Simulation summary

Compound & Symmetry & System & Method & Remark & Result & measured \\
\hline
H$_{4}$NF & P6$_{3}$mc & under 6 GPa & PBEsol & - & calculated band gap 6.46 eV & - \\
Ca$_{2}$HfZrSb$_{4}$ & P2/m & - & HSE06 & without LO-TO splitting & top optical phonon 202 cm⁻¹ & - \\
MgCaO2 & Pmmn & - & MACE-MPA-0 (machine-learned potential) & - & volume 11.9 Å³ per atom & - \\
tungsten monoboride (WB) & Cmcm & fixed CrB cell & revTPSS & - & density of states within about 0.2 eV of the Fermi level 0.297 states/eV per atom; mean Fermi velocity 8.488 10⁵ m/s & - \\
Ba$_{2}$CuZnGe$_{2}$ & P$\bar{6}$m2 & - & PET-OMAD-S (machine-learned potential) & - & shear modulus (Hill average) 23.00 GPa; Young's modulus (Hill average) 58.93 GPa; elastic constant C11 82.23 GPa; elastic constant C12 37.27 GPa; elastic constant C13 26.30 GPa; elastic constant C33 65.14 GPa & - \\
Ga$_{3}$B$_{2}$As$_{4}$Sb & R3m & - & PET-MAD-S 1.6 (machine-learned potential) & - & bulk modulus 78 GPa & - \\
TaGa$_{2}$Al$_{3}$ & P$\bar{4}$m2 & fixed HfGa$_{2}$Al$_{3}$ cell & HISS & - & calculated band gap 0.00 eV & - \\
Zr$_{2}$Sn & I4/mmm & - & HISS & - & density of states within about 0.2 eV of the Fermi level 0.361 states/eV per atom; mean Fermi velocity 3.543 10⁵ m/s; shear modulus (Hill average) 68.98 GPa; Young's modulus (Hill average) 173.2 GPa; elastic constant C11 182.4 GPa; elastic constant C12 105.5 GPa & - \\
ScInAlN$_{3}$ & P3m1 & uniaxial strain ε = -2.25% along [1$\bar{1}$00] & r2SCAN & - & lattice constant a 3.083 Å; lattice constant c 7.671 Å; density 5.928 g/cm³; mean distance to the nearest neighbour 2.135 Å; shortest distance from Al to its first shell of neighbours 2.057 Å; longest distance from Al to its first shell of neighbours 2.150 Å & - \\
TiNb$_{5}$Al$_{2}$C$_{4}$ & P3m1 & - & PBEsol & - & bulk modulus 202 GPa & - \\
In2Al2P3As & Amm2 & on the lattice of In2Al2P3Sb & HSE06 & - & calculated band gap 1.77 eV & - \\
CuO$_{2}$F$_{6}$ & P$\bar{1}$ & under 1 GPa & LDA & - & density of states within about 0.2 eV of the Fermi level 0.699 states/eV per atom; largest spin moment on one atom 0.000 μB & - \\
chalcopyrite copper indium telluride & - & - & MS-B86bl & - & calculated band gap 0.16 eV & band gap = 1.0 eV \\
ZrAgZn$_{2}$ & Fm$\bar{3}$m & - & HSE06 & - & volume 16.9 Å³ per atom & - \\
Cs$_{2}$K$_{2}$ZnP$_{2}$ & R$\bar{3}$m & +1.5% (11$\bar{2}$0) biaxial strain & r2SCAN & - & volume 39.5 Å³ per atom & - \\
Fr$_{3}$CsAt$_{4}$ & Im$\bar{3}$m & - & PBEsol & - & mean electron mass 0.19 electron masses & - \\
BiInS$_{3}$ & P2$_{1}$/m & - & PBEsol & - & lowest optical phonon at the zone centre (negative if imaginary) 40.03 cm⁻¹; mean electronic relative permittivity 10.16; long-wavelength refractive index (mean over directions) 3.187 & - \\
K3NaZn2Se4 & Cm & - & PET-MAD-S 1.6 (machine-learned potential) & - & energy of formation -1.21 eV per atom & - \\
Mn$_{8}$B$_{3}$C & P422 & - & SCAN & doubtful: it includes the strain energy of another functional's geometry & energy of formation -0.04 eV per atom & - \\
RbLaTl2I6 & R3, rhombohedral & - & WC & - & lowest optical phonon at the zone centre (negative if imaginary) 24.11 cm⁻¹ & - \\
MoCr$_{5}$ & C2/m & - & PET-OMat-S (machine-learned potential) & without LO-TO splitting & top optical phonon 330 cm⁻¹ & - \\
Fr$_{2}$K$_{3}$I$_{2}$Br$_{3}$ & C2/m & - & PBEsol & - & lowest optical phonon at the zone centre (negative if imaginary) 21.92 cm⁻¹; mean electronic relative permittivity 2.795; long-wavelength refractive index (mean over directions) 1.672 & - \\
Z-phase TaCrN & P4/nmm & - & SCAN & - & calculated band gap 0.00 eV & - \\
Cs$_{2}$CaH$_{2}$F$_{2}$ & I4/mmm & under 2 GPa & optB88-vdW & without LO-TO splitting & top optical phonon 1042 cm⁻¹ & - \\